CsCl-type InRh in Pm-3m, (001)-plane biaxial strain: +3%, cell clamped out of plane by SG4 => mean density of states in a window of roughly ±0.2 eV centred on E_F 0.561 states/eV per atom, mean Fermi speed 3.947 10⁵ m/s, E_strained − E_unstrained 28.31 meV per atom, mean in-plane stress (negative in compression) 9.197 GPa
ZrTi4Ir intermetallic in C2/m, under biaxial strain of +2.25% in the (001) plane by CHGNet 0.3.0 (machine-learned potential) => V/N 17.5 Å³ per atom
ScV2 in P6/mmm, +1% biaxial strain in the (0001) plane by DFT-HSE06 => mean density of states in a window of roughly ±0.2 eV centred on E_F 0.550 states/eV per atom, mean Fermi speed 4.315 10⁵ m/s, E_strained − E_unstrained 2.940 meV per atom, mean in-plane stress (negative in compression) 2.791 GPa
NbGeO4 in Cmmm, under biaxial strain of +2% in the (001) plane by DFT-r2SCAN => longest Nb–X distance (X = first-shell neighbor) 2.061 angstrom, lattice strain perpendicular to the (001) planes -1.402 %
strontium zirconium oxide (SrZrO3) in Cmcm by DFT-r2SCAN => electron effective mass 0.62 m₀
MnNi5Ga6 intermetallic in Immm by SOGGA (remark: not the ground state) => total magnetic moment per atom 0.16 μB per atom
BaLuFe4O7 in I-4 by DFT-r2SCAN => total magnetic moment per atom 1.31 μB per atom
Cs3GeSb3 in Cm by DFT-r2SCAN => mean Ge-site bond distance (CN = 3) 2.756 angstrom
indium fluoride (InF) in Fm-3m by DFT-r2SCAN => electron effective mass 0.19 m₀
CrFCl2 in Immm, under biaxial strain of -1% in the (001) plane by DFT-HSE06 => total magnetic moment per atom 0.75 μB per atom
lead hafnium sulfide (PbHfS3) in R-3 by DFT-HSE06 => theoretical E_gap 1.84 eV
ZnY2Pd3 intermetallic in P4/mmm, under biaxial strain of -2% in the (001) plane by WC (remark: doubtful: the k-mesh, or the interpolation on it, may be too coarse) => mean density of states in a window of roughly ±0.2 eV centred on E_F 0.535 states/eV per atom
barium technetium selenide (Ba2TcSe4) in I4/mmm by LAK => mean density of states in a window of roughly ±0.2 eV centred on E_F 0.543 states/eV per atom
LuLa3Te2SeS in Pm by DFT (LDA) (remark: doubtful: it includes the strain energy of another functional's geometry) => ΔH_f -1.80 eV/atom
manganese cobalt nitride (Mn2CoN) in P-6m2 by SevenNet-0 (machine-learned potential) => lowest optical phonon frequency at Γ (imaginary shown as negative) 86.33 cm^-1
MgSbTe2Cl in C2/m by PET-OMAD-S (machine-learned potential) => ΔH_f -0.69 eV/atom
C5H12Cl2N4OZn in P-1, at 6 GPa by r2SCAN+D3(BJ) => lattice parameter along the a axis 6.658 angstrom, lattice constant b 7.592 angstrom, c 8.442 angstrom, volumetric mass density 2.258 g cm⁻³, mean nearest-neighbor separation 1.236 angstrom, shortest center-to-vertex distance in the Zn coordination polyhedron 1.926 angstrom; vs experiment: C5H12Cl2N4OZn (P-1): a = 7.878, b = 7.895, c = 9.16 Å (single crystal, 100 K, single-crystal X-ray diffraction, on the paper's own axes)
VTi2S2Se4 in P3m1 by rev-vdW-DF2+SOC => mean density of states in a window of roughly ±0.2 eV centred on E_F 0.413 states/eV per atom, largest atomic spin magnetic moment 0.686 μ_B, largest absolute orbital contribution to an atom's magnetic moment 0.017 μ_B
titanium vanadium silicide (Ti2VSi3) in Amm2, under biaxial strain of +0.5% in the (010) plane by DFT-r2SCAN => lattice parameter along the a axis 3.583 angstrom, lattice constant b 3.727 angstrom, c 12.55 angstrom, volumetric mass density 4.578 g cm⁻³, mean nearest-neighbor separation 2.590 angstrom, shortest center-to-vertex distance in the V coordination polyhedron 2.595 angstrom
GaCaP2O8 in C2/m by DFT-r2SCAN => volumetric mass density 3.470 g cm⁻³, mean nearest-neighbor separation 1.632 angstrom, lattice parameter along the a axis 7.932 angstrom, lattice constant b 5.189 angstrom, c 6.973 angstrom, interaxial angle β in the conventional cell 91.41 deg
Ta3Ti2W3 intermetallic in Immm by BLYP => theoretical E_gap 0.00 eV
C6N6O3 in P21 by PBEsol+D3 (remark: doubtful) => harmonic average of the effective mass of holes over crystal directions 7.369 m₀
AlGaNi2Mn2Ti2 in P-4m2 by DFT-PBEsol => elastic stiffness coefficient c44 106.5 GPa, Poisson's ratio (Hill) 0.285, longitudinal wave velocity of the polycrystalline aggregate 6.693 km s⁻¹, S-wave velocity of the polycrystalline material 3.673 km s⁻¹, Debye temperature from elastic wave velocities 529.2 K
Lu4FeMg3 intermetallic in P4/mmm by DFT-r2SCAN => B_0 56 GPa
SbP in C2/m, at 2 GPa by rSCAN => mean density of states in a window of roughly ±0.2 eV centred on E_F 0.207 states/eV per atom, mean Fermi speed 10.58 10⁵ m/s
Ba2SbTaO6 in C2/m by SevenNet-0 (machine-learned potential) (remark: without LO-TO splitting) => top zone-centre optical mode 718 cm^-1
Ga3Al2As4Sb in Cm by DFT-r2SCAN => harmonic average of the effective mass of holes over crystal directions 0.175 m₀
H8NC3Cl in P21/c, [010] axis strained uniaxially by -1.2% by DFT-r2SCAN => longest H–X distance (X = first-shell neighbor) 1.096 angstrom
Ti2RuNi2Al5 intermetallic in P4/mmm by N12 => mean density of states in a window of roughly ±0.2 eV centred on E_F 0.615 states/eV per atom
W3Co3Al2 intermetallic in R32 by MACE-MPA-0 (machine-learned potential) => elastic stiffness coefficient c44 48.25 GPa, Poisson's ratio (Hill) 0.443, longitudinal wave velocity of the polycrystalline aggregate 4.726 km s⁻¹, S-wave velocity of the polycrystalline material 1.512 km s⁻¹, Debye temperature from elastic wave velocities 215.4 K
Ti3Cu4 intermetallic in I4/mmm, under biaxial strain of +2.4% in the (001) plane by LDA (VWN) => mean density of states in a window of roughly ±0.2 eV centred on E_F 0.621 states/eV per atom
rubidium magnesium bismuth chloride (RbMgBiCl6) in P312, at 3 GPa by DFT-HSE06 => V/N 28.1 Å³ per atom